Crystal & Space group & Method & Energy of formation [eV per atom] & experiment \\
\hline
Si2H5Cl3 & Cm & r²SCAN+D4 & -0.56 & - \\
KAgFeTe2 & Cmme & r²SCAN & -0.53 & - \\
TiAg & P4/nmm & r²SCAN & 0.01 & - \\
UTa4C2N3 & P63mc & r²SCAN & -1.08 & - \\
AcTaO4 & Cmc21 & r²SCANh & -3.55 & - \\
GdPt5 & F-43m & r²SCAN & -0.65 & - \\
NaTaNi2Sb2 & I-42d & r²SCAN & -0.35 & - \\
KMnS2 & I-42d & GGA-PBE & -0.84 & - \\
GdNi & P63/mmc & GGA-PBE & -0.13 & GdNi (Cmcm): formation enthalpy = -60.6 kJ/mol, or -0.314 eV/atom (powder, direct synthesis calorimetry) \\
KNi4Al2As2 & P4/mmm & r²SCAN & -0.51 & - \\
B2 YZn & Pm-3m & r²SCAN & -0.39 & formation enthalpy = -89.79 kJ/mol, or -0.4653 eV/atom (powder, 298 K, zinc vapour pressure by dew point) \\
Al2Se3 & P21 & HSEsol & -0.98 & Al2Se3 (phase not stated): formation enthalpy = -540 kJ/mol (298 K) \\
YAcCl6 & P-3 & r²SCAN+rVV10 & -2.81 & - \\
LiCu2SbS4 & P-42m & HSE & -0.52 & - \\
3R-Ta2CS2 & R-3m & r²SCAN+D3 & -1.03 & - \\
RbNaS & P4/nmm & GGA-PBE & -1.07 & - \\